According to HSE06, a rhombohedral La2CoSi(11-20) slab [R3m, no. 160] (8.1 Å film) (remark: doubtful: the gap is so narrow that the bands may be crossed or inverted) has a calculated band gap of 0.0 eV.

According to PBEsol, monoclinic Hf5TiMo2N8 [P2/m, no. 10] (remark: doubtful: the cell and its end members may not have kept one structure) has an energy of mixing from Ti3MoN4 and Hf3MoN4 in the R-3m structure of 4.020 meV/atom.

According to HSE06, the (10-11) surface of AlB2-type ScB2 [P6/mmm] (17.1 Å film) has a density of states within about 0.2 eV of the Fermi level of 0.217 states/eV per atom.

At the r²SCAN level, tetragonal Mn11FePt4Pd2Ni2 [I4mm, no. 107] (remark: doubtful: it relaxed to a cell whose proportions differ from the given one's by over 8%) shows a net magnetic moment of 2.6 μB/atom.

According to HISS, rhombohedral Zn2In3AlO8 [R-3m, no. 166] has a calculated widest gap near the Fermi level of 4.345 eV and a calculated gap between filled and empty levels of 4.345 eV.

According to PBEsol, an orthorhombic AuAg2(100) slab [Immm, no. 71] (7.1 Å film) has a work function of 4.6 eV.

According to MVS, monoclinic SiP2O7 (silicon diphosphate) [P21/c, no. 14] has a calculated widest gap near the Fermi level of 6.664 eV and a calculated gap between filled and empty levels of 6.664 eV.

At the PBEsol level, a monoclinic Ba2ThAg2Se5(010) slab [C2/m, no. 12] (4.3 Å film) shows a surface energy of 0.5 J/m2.

At the PBEsol+U level, In substituting for Cd (next to 3 S and 1 Te) in Cd2Zn4S3Te3 [P3m1] (1 in 8) (remark: doubtful: the moment doesn't fit the electron count, so bands are partly filled on this k-mesh) shows a net spin moment of the cell of 0.548 μB and a largest spin moment on one atom of 0.100 μB.

At the rigid-ion Morse (force field) level, the (001) surface of Li2O [Pnma] (11.7 Å film) shows a surface energy of 0.8 J/m2.

According to AM05, the point defect F_{O} (site 2 of 8) in monoclinic Ga3AlSiO8 [Cm, no. 8] (1 in 16) (remark: doubtful: it includes the strain energy of another functional's geometry) has a substitution energy of 1.5 eV.

According to r²SCAN+rVV10, the point defect O_{S} (site 1 of 2) in bowieite (rhodium sesquisulfide) (1 in 24) has a substitution energy of 0.3 eV.

At the r²SCAN level, the (100) surface of InGa2N2As [Imm2] (6.9 Å film) shows a surface energy of 0.7 J/m2.

At the HSE06 level, the neutral point defect V_{O} (site 2 of 3) in monoclinic NaSr2RuO6 [P21/c, no. 14] (40-atom cell, from the pure elements) (remark: doubtful: it includes the strain energy of another functional's geometry) shows a formation energy of -1.2 eV.

According to r²SCAN, a tetragonal TiTa2Ru5Al2(101) slab [P4/mmm, no. 123] (12.1 Å film) has a surface energy of 3.1 J/m2.

At the HSE06 level, orthorhombic MoP2 (molybdenum diphosphide) [Cmc21, no. 36] shows a calculated band gap of 0.0 eV. When it is measured, the band gap is 0 eV (orthorhombic Cmc21, metallic, no gap).

According to r²SCAN, a rhombohedral Sc4Rh2CuZn(10-10) slab [R-3m, no. 166] (5.3 Å film) has a density of states within about 0.2 eV of the Fermi level of 0.831 states/eV per atom.

At the HSE06 level, a rhombohedral ordered SrMg0.5Zn0.5(11-20) slab [R3m, no. 160] (7.1 Å film) shows a work function of 2.9 eV.

At the HSE06 level, Si substituting for N (site 4 of 5) in RbCN5O2 [P1] (1 in 20) shows a substitution energy of -2.7 eV.

At the PBEsol level, Ti7Ni3 [P63mc] (remark: without LO-TO splitting) shows a highest zone-center phonon frequency of 301 cm-1.

According to r²SCANh, the point defect Ca_{Mg} in tetragonal MgHfN2 [I41/amd, no. 141] (25% Ca) has a calculated widest gap near the Fermi level of 1.587 eV and a calculated gap between filled and empty levels of 1.587 eV.

At the HSE06 level, a tetragonal Ti2WSi2(101) slab [P4/mbm, no. 127] (10.6 Å film) shows a work function of 4.0 eV.

At the HSE06 level, the point defect Al_{Fe} (site 1 of 2) in orthorhombic Fe3O4 (ferrosoferric oxide) [Amm2, no. 38] (1 in 18) (remark: doubtful: the cells may be in different spin or electronic states, so their differences needn't come from the stated change) shows a density of states within about 0.4 eV of the Fermi level of 0.002 states/eV per atom and a largest spin moment on one atom of 4.108 μB.

At the rVV10 level, a 2D sheet of monoclinic In2SSeTe [Cm, no. 8] (1 layer) shows a formation energy of -0.3 eV/atom.